Computed values

At the MACE-MPA-0 (machine-learned potential) level, La2Rh5B4 in Fmmm, orthorhombic shows a formation energy per atom of -0.71 eV per atom.

At the r2SCAN+rVV10 level, PbSn3SeS3 in Cm, monoclinic shows a formation energy per atom of -0.56 eV per atom.

At the DFT (PBEsol) level, Hf3P in Cmcm, orthorhombic shows a formation energy per atom of -0.84 eV per atom.

At the HSE06 hybrid DFT level, Sr3In4Al2 in C2/m, monoclinic (remark: doubtful: it includes the strain energy of another functional's geometry) shows a formation energy per atom of -0.41 eV per atom.

According to DFT-LDA, ordered Al0.25In0.5Ga0.25Te0.25Se0.25S0.5 in Pm, monoclinic has a formation energy per atom of -0.51 eV per atom.

At the r2SCAN meta-GGA level, ordered Mg0.5Cd0.5Te0.75Se0.25 in C2, monoclinic shows a formation energy per atom of -0.88 eV per atom.

According to r2SCAN meta-GGA, MgZr2Sn in I4/mmm, tetragonal has a formation energy per atom of -0.37 eV per atom.

At the DFT (PBEsol) level, spinel CdAl2O4 in Fd-3m shows a formation energy per atom of -2.51 eV per atom. When it is measured, the formation enthalpy is -1917 kJ/mol (298 K, Kubaschewski's thermochemical tables).

At the r2SCAN meta-GGA level, CaCo4Sn6 in I-42m, tetragonal shows a formation energy per atom of -0.12 eV per atom.

At the r2SCAN meta-GGA level, AgCu2MnSe4 in I-42m (remark: doubtful: it includes the strain energy of another functional's geometry) shows a formation energy per atom of -0.29 eV per atom.

According to r2SCAN meta-GGA, BaIrAlO6 in P312, trigonal has a formation energy per atom of -1.93 eV per atom.

According to TPSS, ordered Cd0.5Hg0.5O in R-3m, rhombohedral (remark: doubtful: it includes the strain energy of another functional's geometry) has a formation energy per atom of -0.67 eV per atom.

According to DFT (PBEsol), MgLi2SiSe3S in Cm, monoclinic has a formation energy per atom of -1.00 eV per atom.

According to SevenNet-0+D3(BJ) (machine-learned potential), Sn3Pt2S10 in C2/m has a formation energy per atom of -0.49 eV per atom.

According to DFT (PBEsol), ordered Ga0.875Al0.125P0.25Sb0.75 in R3m, rhombohedral has a formation energy per atom of -0.14 eV per atom.

At the PET-OMat-S (machine-learned potential) level, Ba3Zn2Ge4 in C2/m shows a formation energy per atom of -0.52 eV per atom.

According to r2SCAN meta-GGA, Zr2B in C2/m, monoclinic has a formation energy per atom of -0.48 eV per atom.

According to PET-MAD-S 1.6 (machine-learned potential), BaPdAg2 in R-3m, rhombohedral has a formation energy per atom of -0.30 eV per atom.

According to DFT (PBEsol), ordered MgZr0.5Ti0.5O3 in R3, rhombohedral has a formation energy per atom of -3.08 eV per atom.

At the r2SCAN meta-GGA level, Y3CuPd3Ga4 in Imm2, orthorhombic shows a formation energy per atom of -0.78 eV per atom.

At the MS-B86bl level, Pt6Pd2Cu in P-6m2, hexagonal shows a formation energy per atom of 0.00 eV per atom.

According to DFT (PBEsol), CoNi2Sn4 in C2/m, monoclinic has a formation energy per atom of -0.23 eV per atom.

According to TM, Cu2P in Fm-3m, cubic (remark: doubtful: it includes the strain energy of another functional's geometry) has a formation energy per atom of -0.05 eV per atom.

According to PET-OMat-S (machine-learned potential), CoCuInBi in Pmc21 has a formation energy per atom of 0.20 eV per atom.